| Formula | Space group | Case | expt. | Functional | Remark | Volume [Å³ per atom] |
|---|---|---|---|---|---|---|
| MnCu2Ag2ZnAl2 | #99 | superlattice with a 1 + 1 repeat | - | DFT-PBEsol | - | 14.0 |
| MnNi2Pd2Cu3 | #123 | superlattice with a 2 + 2 repeat | - | PET-OMat-S (machine-learned potential) | not the ground state | 12.6 |
| cubic antiperovskite Ca3GeO | Pm-3m | - | volume 21.14 Å³/atom (diffraction) | HSE03 | - | 21.1 |
| body-centered cubic Mo | - | - | volume 15.59 Å³/atom (diffraction) | DFT-HSE06 | - | 15.4 |
| CsTlPdSe2 | #44 | - | - | MACE-MPA-0+D3(BJ) (machine-learned potential) | - | 29.9 |
| PrTiGe | P4/nmm | - | volume 22.24 Å³/atom (diffraction) | PET-OMat-S (machine-learned potential) | - | 23.0 |
| AuIn | #194 | - | - | MS0 | - | 21.7 |
| Ti2Ni3 | #139 | - | - | EAM (force field) | doubtful: it relaxed to a cell whose proportions differ from the given one's by over 8% | 13.5 |
| HoOH | #216 | - | - | DFT-r2SCAN | - | 12.1 |
| LiNaTaNbSe6 | #8 | superlattice with a 1 + 1 repeat | - | DFT-PBEsol | - | 32.0 |
| rutile-type ZrO2 | P42/mnm | - | ZrO2 (P21/c): volume 11.72 Å³/atom (diffraction) | DFT-PBEsol | - | 12.7 |
| ZrSnS2Te2 | #9 | - | - | SevenNet-l3i5 (machine-learned potential) | doubtful: it relaxed to a cell whose proportions differ from the given one's by over 8% | 32.0 |
| AlGa | #12 | superlattice with a 4 + 4 repeat | - | PET-MAD-S 1.6 (machine-learned potential) | - | 17.6 |
| BiSeI | #186 | - | BiSeI (Pnma): volume 32.34 Å³/atom (293 K, diffraction) | rev-vdW-DF2 | - | 34.6 |
| TaS2 | #166 | - | TaS2 (Fmm2): volume 35.06 Å³/atom (diffraction) | rev-vdW-DF2 | - | 19.6 |
| Fe3Cd | #223 | - | - | MACE-MPA-0 (machine-learned potential) | - | 14.0 |
| WCo | #51 | - | - | DFT-PBEsol | - | 12.7 |
| ScNbCN | P-6m2 | 2 + 2 superlattice | - | DFT-r2SCAN | - | 11.3 |
| Sr2AgHgBi2 | #156 | superlattice with a 2 + 2 repeat | - | DFT-r2SCAN | - | 31.7 |
| CoPdNi6Ge4 | #99 | superlattice with a 1 + 1 repeat | - | DFT-PBEsol | - | 12.3 |
| SrMgNi2Si2 | P-3m1 | - | - | DFT-PBEsol | - | 17.2 |
| TiZrTa2Ge2 | I4mm | - | - | DFT-PBEsol | - | 17.5 |
| Nb4Se3S3 | #2 | superlattice with a 2 + 2 repeat | - | PET-MAD-S 1.6 (machine-learned potential) | - | 19.6 |
| SrCaGe2O6 | #123 | superlattice with a 1 + 1 repeat | - | DFT-PBEsol | - | 10.7 |
| MoPt2 | I4/mmm | - | MoPt2 (Immm): volume 14.77 Å³/atom (diffraction) | HSE03 | - | 15.0 |
| Ag4Si2TeSSe4 | #8 | superlattice with a 1 + 1 repeat | - | DFT-PBEsol | - | 24.0 |
| Hf4Au2AlIn | #129 | superlattice with a 2 + 2 repeat | - | PET-OMat-S (machine-learned potential) | - | 19.6 |
| In8BiSb | #164 | superlattice with a 2 + 2 repeat | - | MACE-MPA-0 (machine-learned potential) | - | 28.2 |
| Ba2Ca4SeTe5 | #12 | - | - | DFT-r2SCAN | - | 35.2 |
| BaSr3In4P4 | #107 | - | - | DFT-PBEsol | - | 28.7 |
| Ni4In3Sn3 | #13 | superlattice with a 2 + 2 repeat | - | SG4 | - | 17.7 |
| Pt2Mo-type MoNi2 | #71 | - | - | DFT-HSE06 | - | 11.9 |